lithium aluminum oxide in I-42d, no. 122
functional: r²SCAN
computed Eg (direct): 6.11 eV

Ca2P3Pd2Pt2 in I-4m2, no. 119
functional: r²SCAN
net magnetization: 0.00 μ_B/atom

m-lanthanum vanadate, temperature: 300
functional: Boltzmann equation in r2SCAN+U
isotropically averaged lattice contribution to the thermal conductivity at 300 K (DFT+U, r2SCAN functional): 2.20 W/(m·K)
lattice thermal conductivity along the least conductive direction at 300 K (BTE, r2SCAN+U): 1.93 W/(m·K)
lattice thermal conductivity anisotropy κ_max/κ_min at 300 K (r2SCAN+U, BTE): 1.32
mean relative phonon linewidth at 300 K (r2SCAN+U): 3.1 %
proportion of κ_lat due to intermode phonon tunnelling at 300 K (Boltzmann transport, r²SCAN+U): 19.46 %

LiBiSe2 in Fd-3m
functional: r²SCAN
computed E_gap: 1.86 eV

cyclodecasulfur (sulphur)
functional: HSE06+D3
cell volume per atom: 24.6 Å³ per atom
experimental value: S (Fddd): volume = 25.78 Å³/atom (diffraction)

SeSn3Te2(11-20) slab in P3m1, no. 156
functional: r2SCAN+rVV10
surface energy γ: 0.43 J/m2

BrF2GeH4SiY in P2/m, no. 10
functional: r2SCAN with independent particles and HSE06's gap, where absorption reaches 1 per μm
photon energy at which the absorption coefficient reaches 1 μm⁻¹: 3.46 eV

GeOSr3 in Pnma, no. 62
functional: r2SCAN+rVV10
E_f: -1.64 eV/atom

RhSBr in Pmmn
functional: rev-vdW-DF2
net magnetization: 0.00 μ_B/atom

AlHfNbZr in Amm2, no. 38
functional: r²SCAN
shear modulus μ: 46 GPa
elastic modulus: 122 GPa

GePaSb in P4/nmm, no. 129
functional: GGA-PBEsol
shear modulus μ: 32 GPa
elastic modulus: 87 GPa

PtInTaO6 in P42nm
functional: r²SCAN
computed Eg (direct): 1.93 eV

CrO6Pb3(10-1) slab in P-1, no. 2, NSP calculation
functional: r²SCAN
ionization potential (IP): 6.18 eV

Hg2O7Ta2 in Fd-3m, no. 227
functional: HSE
remark: without LO-TO splitting
top zone-centre optical mode: 917 cm⁻¹

Mg2O8Pt3 in R3m, no. 160
functional: r²SCAN
cell volume per atom: 12.2 Å³ per atom

As8Mo3Te8W in P3m1, no. 156
functional: r2SCAN+rVV10
cell volume per atom: 25.9 Å³ per atom

Mo3Se2Te2Zn in P1, no. 1
functional: r2SCANh
remark: with spin-orbit coupling
formation energy with respect to competing phases: 51 meV/atom

Ag4Br in Cmcm, no. 63
functional: r²SCAN
hyperbolic window width ΔE: 1.36 eV
chroma C*: 8
L*: 72
a*: 4
b* component in CIE L*a*b* color space: 7
lowest plasma energy ħω_p over all polarisations: 0.82 eV

ZrCoBi in F-43m
functional: strained cells' stresses (r2SCAN)
AMSET input longitudinal modulus: 224 GPa

barium hexafluoronickelate(IV) in R-3m, no. 166, (11-20)-oriented surface, NSP calculation
functional: r²SCAN
ionization potential (IP): 8.96 eV

BaBiO6SrZn in F-43m, no. 216
functional: r²SCAN
K0: 105 GPa

copper monosulfide in R-3m, no. 166
functional: r2SCAN+D4
calculated density: 4.57 g/cm3
formation energy with respect to competing phases: 130 meV/atom
N(EF): 0.95 per eV per atom
experimental value: CuS (P63/mmc): density = 4.76 g/cm³

Fe3NbO14Si2Sr3 in P321, no. 150
functional: r2SCAN+U
K0: 96 GPa

KBaInMoO6 in F-43m
functional: r2SCAN with the gap of HSE06, with independent particles
thin-film extinction coefficient (k) at λ = 248 nm: 1.36
index of refraction of the film at 248 nm: 2.69

BiCsSn in Cmc2_1, no. 36
functional: r²SCAN
shear modulus μ: 12 GPa
elastic modulus: 31 GPa

dysprosium(III) selenide in Pnma, no. 62
functional: an independent-particle absorption spectrum (r2SCAN, shifted to G0W0's gap)
remark: 4f levels left out
computed offset of the absorption edge above Eg: 0.67 eV
refractive-index anisotropy at 589 nm: 0.132
index of refraction n for 589 nm light: 3.10

H2N4OZr6 in R-3m, no. 166
functional: r²SCAN
net magnetization: 0.00 μ_B/atom

zinc-blende cuprous chloride(331) slab in F-43m, no. 216
functional: r2SCAN+rVV10
remark: perhaps lowered by a distortion
surface energy γ: 0.24 J/m2

Sr18NiTi8O36 in Fmmm
functional: r²SCAN
calculated density: 5.08 g/cm3
formation energy with respect to competing phases: 0 meV/atom
E_coh: 6.03 eV/atom

YTcRu in Imma, (101) surface
functional: r²SCAN
surface energy γ: 1.82 J/m2

O6Rh3V in R3, no. 146, temperature: 300
functional: Boltzmann equation in r2SCAN+U
mean phonon Γ/ω at 300 K (r2SCAN+U BTE): 0.61 %
proportion of κ_lat due to intermode phonon tunnelling at 300 K (Boltzmann transport, r²SCAN+U): 0.35 %

Li3Ta3W2Fe5Ge5 in C2
functional: r2SCAN+rVV10
cell volume per atom: 13.1 Å³ per atom